WTi2Si6, slab model of the (100) surface, ~8 Å slab cut parallel to {001} of the tetragonal parent structure, with Ge occupying the outermost Si sites by GGA-PBEsol -> density of states within about 0.2 eV of the Fermi level 0.544 states/eV per atom
Ga2Na2Si3GeO12 (P1) by GGA-PBEsol -> volume 10.8 Å³ per atom
FeB-type titanium monosilicide (Pnma), (001) facet, 9.8 Å thin film by PET-OMat-S (machine-learned potential) -> surface energy 2.31 J/m²
ordered Cd0.75Zn0.25Se (P-43m), Sb_{Se} center, on 1 of 16 sublattice sites by PBE+D3(BJ) -> computed widest gap near the Fermi level 0.430 eV, computed gap between filled and empty levels 0.000 eV
Mo2WNbS8 (P3m1), Bi_{Mo} center (site 2 of 2), on 1 of 6 sublattice sites by DFT-LDA (remark: doubtful: it includes the strain energy of another functional's geometry) -> substitution energy 5.65 eV
tetragonal scheelite bismuth vanadium tetraoxide, (001) facet, 11.8 Å thin film by HSE -> electron affinity 4.70 eV
tetragonal platinous sulfide, (101) facet, 9.2 Å thin film by PBE0@PBE -> computed band gap 2.02 eV [experimental value: bulk PtS (P42/mmc): optical gap = 0.8 eV (300 K, direct)]
Cu3Ni2 (R-3m), Pt_{Ni} center, 25% Pt substitution by r²SCAN -> density of states within about 0.4 eV of the Fermi level 0.686 states/eV per atom, spin polarisation near the Fermi level -40.71 %
Zn3Mg4O7 (C2/m) by r²SCAN+rVV10 -> hole mass (harmonic mean over directions) 1.417 m_e
RbMgBO3 (P63/mmc), Ge substituting for B, 1 in 6 by r²SCAN -> lattice constant a 5.407 Å, lattice constant c 5.794 Å, mean distance from the doped site to its 3 nearest neighbours 1.779 Å, change in volume per atom 5.300 %
CrTiZrN3 (Imm2) by MACE-MPA-0 (machine-learned potential) (remark: without LO-TO splitting) -> top optical phonon 497 cm⁻¹
ordered Mg0.5Zn0.5O (R-3m), (10-10) facet, 4.4 Å thin film by HSE06@PBE -> ionization potential 5.65 eV
zinc-blende indium monoarsenide by optB88-vdW (remark: doubtful) -> longitudinal speed of sound in a polycrystal 3.672 km/s, transverse speed of sound in a polycrystal 1.805 km/s, elastic Debye temperature 194.2 K [experimental value: longitudinal speed of sound = 4.28 km/s, transverse speed of sound = 2.35 km/s, Debye temperature = 249 K (sphalerite)]
CsLi2AuS2 (C2/m) by GGA-PBE -> density 3.433 g/cm³, mean distance to the nearest neighbour 2.534 Å, lattice constant a 9.729 Å, lattice constant b 5.896 Å, lattice constant c 6.879 Å, β of the conventional cell 90.07 °
CuAgCo2 (P4mm), (110) facet, 3.8 Å thin film by EAM (force field) -> surface energy 1.56 J/m²
LaOBiSeS, two-dimensional structure by GGA-PBE (remark: doubtful: the cell and its end members may not have kept one structure) -> energy of mixing from LaOBiS2 and LaOBiSe2 as such sheets -18.88 meV/atom
ordered MoS1.5Se0.5 (R3m), vanadium replacing Mo (next to 6 S), on 1 of 8 sublattice sites by DFT-LDA -> computed widest gap near the Fermi level 0.463 eV, computed gap between filled and empty levels 0.000 eV [experimental value: MoS1.5Se0.5 (alloy, P63/mmc): optical gap = 1.79 eV (1 layer, photoluminescence)]
RuIrPtNiAl4 (Pmmm), Zn substituting for Pt, 1 in 4 by GGA-PBEsol -> substitution energy 2.02 eV
NbTaO5 (Pm), Ta_{i}^{0} center, vs. pure elements, 28 atoms/cell by MACE-MPA-0+D3(BJ) (machine-learned potential) (remark: doubtful) -> defect formation energy 1.16 eV
NiPtW (Imm2), (010) facet, 9.4 Å thin film by GGA-PBE -> density of states within about 0.2 eV of the Fermi level 0.920 states/eV per atom
ordered Ta0.4Nb0.6N (Amm2) by PET-MAD-S 1.6 (machine-learned potential) -> shear modulus (Hill average) 211.0 GPa, Young's modulus (Hill average) 501.5 GPa
boron nitride (I-4m2), V_{B}^{0} center, -2% biaxial strain in the (001) plane, 32-atom supercell by HSE -> computed widest gap near the Fermi level 3.235 eV, computed gap between filled and empty levels 1.659 eV, net spin moment of the cell 2.997 μB, largest spin moment on one atom 0.483 μB [experimental value: undoped BN (hexagonal, P63/mmc): band gap = 6.4 eV (approximate)]
Hg2MgS2Se (I-4m2), (100) surface, 8.4 Å film by HSE03 -> electron affinity 4.35 eV
ordered Na0.5Li0.5C (Imm2), (100) facet, 4.1 Å thin film by GGA-PBE -> computed band gap 3.78 eV
Sn5Ge7 (C2), Ge_{Sn}^{0} center (site 2 of 3), 24-atom supercell by GGA-PBEsol -> computed gap between filled and empty levels 0.000 eV
omega-titanium, (0001) facet, 12.1 Å thin film by GGA-PBE -> work function 3.34 eV [experimental value: Ti (hcp, P63/mmc): work function = 4.45 eV ((0001) face)]
Ga4P3N (P3m1) by GGA-PBE -> energy of formation -0.26 eV per atom
Ga5AlSb6 (C222) by PET-OMat-S+D3(BJ) (machine-learned potential) -> energy of formation -0.08 eV per atom
Pb2CGe (R3m), (11-20) surface, 6.1 Å film by GGA-PBEsol -> surface energy -0.15 J/m²
BiSbSeTe2 (C2/m) by PBE+D3(BJ) -> volume 30.6 Å³ per atom
CuZnNi2 (Fm-3m), (110) facet, 8.0 Å thin film by DFT-LDA -> surface energy 2.16 J/m²
L21 FeCo2Si, Al_{Si} center, on 1 of 8 sublattice sites by DFT-LDA (remark: doubtful) -> density of states within about 0.4 eV of the Fermi level 0.860 states/eV per atom, spin polarisation near the Fermi level -47.36 %